DFT results

formula; symmetry; system; experiment; functional; remark; theoretical band gap [eV]
KNaTa2O6; No. 38; under biaxial strain of +4.5% in the (001) plane; -; HSE06@PBE; -; 3.73
Ti2SnSe6; No. 162; at p = 2 GPa; -; HSE06+D3(BJ); -; 0.00
Ba2RuMgN; No. 123; -; -; LDA; -; 0.00
ScGe2SbTe5; P3m1; at 3 GPa; -; LDA; -; 0.28
Li6H2ClF3; No. 8; -; -; DD-r2SCANH+SOC; -; 7.46
aluminum monoxide; No. 44; -3% biaxial strain in (010), no Poisson relaxation; -; HSE06; -; 2.94
Ge2S3H2; No. 148; +1.5% biaxial strain in (0001), no Poisson relaxation; -; GW (G0W0@r2SCAN); -; 4.67
MnSn2; I4/mmm; -; -; PBEsol; not the ground state; 0.00
Mo3Co2Cu3; No. 155; -; -; HSE06; -; 0.00
YZrNO2; I212121; at 8 GPa; -; DD-r2SCANH; -; 3.91
wurtzite cadmium sulfide; -; initial structure: wurtzite; band gap 2.4 eV (greenockite); mBEEF; -; 1.89
Ti5Co6Cu; No. 71; -; -; PBEsol; -; 0.00
CaScAgTe3; Cmcm; -; -; TASK; -; 0.93
Sc8Mn3SnN2; No. 38; lattice parameters set to Sc8SnGe3N2 values; -; PBEsol+DMFT; -; 0.00
MnIr2Al3; No. 123; under biaxial strain of -2.4% in the (110) plane; -; PBEsol+DMFT; -; 0.00
BaIn6Si2; No. 123; -; -; HSE03+SOC; -; 0.00
Mg2PbHg4S7; R3m; -; -; HSE06; -; 1.15
Ti4AlN3; P63/mmc; -2.4% biaxial strain in the (0001) plane; unstrained Ti4AlN3 (P63/mmc): band gap 0 eV (a metal, no gap); PBEsol; -; 0.00
Ca3V2O8; C2/m; -2.25% uniaxial strain along [010]; unstrained Ca3V2O8 (R3c): optical gap 3.5 eV (fundamental absorption boundary, optical absorption); evGW@r2SCAN; -; 6.94
TiRuAs; No. 189; lattice parameters set to TiFeAs values; -; HSE06; -; 0.00
Cu3PSe4; Pmn21; +3% uniaxial strain along [100], other dimensions held; unstrained Cu3PSe4 (Pmn21): band gap 1.35 eV (optical band gap); r2SCAN; -; 0.27
C3H20Cl2N2O5Pt; No. 2; at p = 1.5 GPa; -; rVV10; -; 1.82
SbSe2; C2/m; on the lattice of AsSe2; -; r2SCAN+D3(BJ); doubtful: the cell's symmetry or starting geometry may have kept it from a lower structure; 0.50
PdIn5; No. 123; [110] axis strained uniaxially by +1.5%; -; OFR2; -; 0.00
La4PtO8; Cmmm; on the lattice of La4NiO8; -; GW (G0W0@r2SCAN); -; 2.61
Fe5Ir; No. 38; -; -; r2SCAN; -; 0.00
NbMo2O6; No. 136; -; -; OFR2; -; 0.00
PtRhNiAl3; No. 99; [110] axis strained uniaxially by -2.4%; -; HISS+SOC; -; 0.00
dihafnium sulfide; No. 194; uniaxially strained by -2.4% along [1-100], zero transverse strain; -; HSE12s+SOC; -; 0.00
BiSbO2Se; No. 65; -; -; evGW0@r2SCAN; -; 0.37
B2 CoGa; -; under biaxial strain of +1.5% in the (111) plane; -; AM05; -; 0.00
Fe6AlGaB; No. 174; ferromagnetic; -; PBEsol; -; 0.00